[hybrid DFT (HSE06)] Ga,Ta-codoped polar orthorhombic ZrO2 (Pca2₁) with 6.25% Ga and 6.25% Ta on the cation sites, unstressed, disorder represented by a single Zr28Ga2Ta2O64 quasirandom cell (remark: not checked against measurements): a-axis lattice constant = 5.280 angstrom, b = 5.028 angstrom, c = 5.063 angstrom
[DFT (r2SCAN)] wurtzite Al0.75Sc0.25N with substitutional Si (4.17% of cations) and substitutional C (4.17% of anions), unstressed, disorder represented by a single Al34Sc12Si2C2N46 quasirandom cell (remark: not checked against measurements): a-axis lattice constant = 3.225 angstrom, c = 5.001 angstrom
[DFT (PBEsol)] wurtzite AlN with Ca on 8.33% of the cation sites and Hf on 8.33% of the cation sites, (0001) film at +1% biaxial strain, one quasi-random Al40Ca4Hf4N48 cell (remark: not checked against measurements): a-axis lattice constant = 3.243 angstrom, c = 4.999 angstrom
[DFT-LDA] wurtzite AlN containing 4.17 at.% boron relative to total cations, (0001) film, +3% biaxial strain, one Al46B2N48 SQS (remark: not checked against measurements): a-axis lattice constant = 3.159 angstrom, c = 4.812 angstrom
[r2SCAN+rVV10] rutile-type TiO2, (100) film at -0.5% biaxial strain, space group Pnnm, the ideal rutile cell's axes (remark: not checked against measurements): a-axis lattice constant = 4.613 angstrom, lattice constant b = 4.561 angstrom, lattice constant c = 2.936 angstrom, Vf.u. = 30.89 Å3
[r2SCAN+rVV10] rutile-structured TiO2 with 2 aluminum substituted for titanium and 1 missing oxygen atom per 12 formula units, single SQS, zero stress, space group P1, ideal rutile axes with a ≤ b (remark: not checked against measurements): a-axis lattice constant = 4.555 angstrom, lattice constant b = 4.556 angstrom, lattice constant c = 2.948 angstrom, Vf.u. = 30.58 Å3, largest cell-angle deviation Δθ_max from 90° = 1.3 °
[r2SCAN+rVV10] Y,Nb-codoped polar orthorhombic ZrO2 (Pca2₁) with 3.12% Y and 3.12% Nb on the cation sites, unstressed, disorder represented by a single Zr30YNbO64 quasirandom cell (remark: not checked against measurements): a-axis lattice constant = 5.274 angstrom, b = 5.065 angstrom, c = 5.087 angstrom
[r2SCAN+rVV10] (Li, Hf)-codoped w-AlN with Li on 12.5% and Hf on 25% of cation sites, unstressed, disorder represented by a single Al30Hf12Li6N48 quasirandom cell (remark: not checked against measurements): a-axis lattice constant = 3.290 angstrom, c = 4.883 angstrom
[DFT-LDA] AlN with dual cation substitution by Li (4.17%) and Ti (8.33%) in the layered-hexagonal (h-BN-type) phase, layers held planar, unstressed, disorder represented by a single Al42Ti4Li2N48 quasirandom cell (remark: not checked against measurements): a-axis lattice constant = 3.299 angstrom, c = 4.104 angstrom
[RPBE] CsCl-type RuAl: cell parameter a = 3.021 angstrom [experiment: a = 2.992 Å (quoted from Fleischer et al.)]
[r2SCAN+rVV10] rutile-type TiO2, epitaxial (111) film, 50% of the misfit to RuO2 accommodated elastically, space group C2/m, undistorted rutile axes with a ≤ b (remark: not checked against measurements; its symmetry isn't settled): a-axis lattice constant = 4.557 angstrom, lattice constant b = 4.557 angstrom, lattice constant c = 2.966 angstrom, Vf.u. = 30.80 Å3, largest cell-angle deviation Δθ_max from 90° = 0.8 °
[DFT-LDA] wurtzite AlN with Mg on 4.17% of the cation sites and Ge on 4.17% of the cation sites, stress-free, one quasi-random Al44Mg2Ge2N48 cell (remark: not checked against measurements): a-axis lattice constant = 3.098 angstrom, c = 4.962 angstrom
[r2SCAN+rVV10] wurtzite Ga0.75Sc0.25N containing 16.7 at.% gadolinium relative to total cations, unstressed, disorder represented by a single Ga28Sc12Gd8N48 quasirandom cell (remark: not checked against measurements): a-axis lattice constant = 3.395 angstrom, c = 5.228 angstrom
[r2SCAN+rVV10] (Na, Ga)-codoped w-ZnO with Na on 8.33% and Ga on 8.33% of cation sites, unstressed, disorder represented by a single Zn40Na4Ga4O48 quasirandom cell (remark: not checked against measurements): a-axis lattice constant = 3.249 angstrom, c = 5.210 angstrom
[DFT (r2SCAN)] zinc blende GaN with Zn on 12.5% of the cation sites and Hf on 12.5% of the cation sites, stress-free, one quasi-random Ga36Zn6Hf6N48 cell (remark: not checked against measurements): a-axis lattice constant = 4.567 angstrom
[DFT (r2SCAN)] gadolinium- and gallium-doped Pca2_1 ZrO2 with the two dopants on 6.25% and 6.25% of the cation sites respectively and 3.12% of the O sites vacant for charge compensation, unstressed, disorder represented by a single Zr28Gd2Ga2O62 quasirandom cell (remark: not checked against measurements): a-axis lattice constant = 5.292 angstrom, b = 5.093 angstrom, c = 5.128 angstrom
[r2SCAN+rVV10] zinc blende GaN doped with 6.25% B on the cation sites, unstressed, disorder represented by a single Ga45B3N48 quasirandom cell (remark: not checked against measurements): a-axis lattice constant = 4.435 angstrom
[r2SCAN+rVV10] rock salt-type Ga0.75Sc0.25N:B (8.33% of cations), unstressed, disorder represented by a single Ga32Sc12B4N48 quasirandom cell (remark: not checked against measurements): a-axis lattice constant = 4.346 angstrom
[DFT-LDA] (Li, B)-codoped w-ZnO with Li on 25% and B on 25% of cation sites, unstressed, disorder represented by a single Zn24Li12B12O48 quasirandom cell (remark: not checked against measurements): a-axis lattice constant = 3.027 angstrom, c = 4.877 angstrom
[DFT (r2SCAN)] Er-doped layered hexagonal AlN (8.33% of cation sites, layers held flat), unstressed, disorder represented by a single Al44Er4N48 quasirandom cell (remark: not checked against measurements): a-axis lattice constant = 3.349 angstrom, c = 4.241 angstrom
[DFT-LDA] layered hexagonal (held flat) Al0.67Sc0.33N with Ga on 8.33% of the cation sites, clamped to the wurtzite phase's (0001) plane at +2% biaxial strain, one quasi-random Al28Sc16Ga4N48 cell (remark: not checked against measurements): a-axis lattice constant = 3.313 angstrom, c = 4.366 angstrom
[DFT-LDA] rutile-structured TiO2 with 2 aluminum substituted for titanium and 1 missing oxygen atom per 8 formula units, epitaxial (101) film at 50% of the coherent strain on SnO2, lowest in energy of the configurations tested, P1, referred to ideal rutile axes (remark: not checked against measurements): a-axis lattice constant = 4.589 angstrom, lattice constant b = 4.615 angstrom, lattice constant c = 2.909 angstrom, Vf.u. = 30.77 Å3, largest cell-angle deviation Δθ_max from 90° = 2.1 °
[RPBE] PdAl2 (Fm-3m): cell parameter a = 5.9841 angstrom
[DFT (r2SCAN)] β-Ta2H, lattice parameters a < b < c: cell parameter a = 3.423 angstrom, lattice constant b = 4.744 angstrom, lattice constant c = 4.764 angstrom [experiment: a = 3.359, c = 3.398 Å (β, pseudo-cubic cell, gamma 90.5 deg, on the paper's own axes)]
[DFT (r2SCAN)] polar o-ZrO2 with 12.5% of the cations replaced by Bi and 3.12% of the O sites left vacant as compensation, unstressed, disorder represented by a single Zr28Bi4O62 quasirandom cell (remark: not checked against measurements): a-axis lattice constant = 5.369 angstrom, b = 5.126 angstrom, c = 5.153 angstrom
[r2SCAN+rVV10] wurtzite AlN with Y on 41.7% of the cation sites, stress-free, one quasi-random Al28Y20N48 cell (remark: not checked against measurements): a-axis lattice constant = 3.415 angstrom, c = 5.204 angstrom
[DFT-LDA] wurtzite-type AlN containing Hf at 12.5% of cation sites and charge-balancing cation vacancies at 4.17% of cation sites, unstressed, disorder represented by a single Al40Hf6N48 quasirandom cell (remark: not checked against measurements): a-axis lattice constant = 3.165 angstrom, c = 4.910 angstrom
[DFT (r2SCAN)] layered hexagonal (held flat) ZnO with Cd on 8.33% of the cation sites, stress-free, one quasi-random Zn44Cd4O48 cell (remark: not checked against measurements): a-axis lattice constant = 3.451 angstrom, c = 4.510 angstrom
[r2SCAN+rVV10] wurtzite AlN containing 8.33 at.% yttrium relative to total cations, (0001) film, +1% biaxial strain, one Al44Y4N48 SQS (remark: not checked against measurements): a-axis lattice constant = 3.198 angstrom, c = 4.984 angstrom
[DFT (r2SCAN)] wurtzite AlN with Li on 8.33% of the cation sites and Ti on 16.7% of the cation sites, stress-free, one quasi-random Al36Ti8Li4N48 cell (remark: not checked against measurements): a-axis lattice constant = 3.161 angstrom, c = 4.971 angstrom
[DFT (r2SCAN)] zinc blende GaN doped with 41.7% Gd on the cation sites, unstressed, disorder represented by a single Ga28Gd20N48 quasirandom cell (remark: not checked against measurements): a-axis lattice constant = 4.836 angstrom
[DFT (r2SCAN)] zb-GaN supercell whose cation sublattice is 4.17% magnesium and whose anion sublattice is 4.17% oxygen, unstressed, disorder represented by a single Ga46Mg2N46O2 quasirandom cell (remark: not checked against measurements): a-axis lattice constant = 4.505 angstrom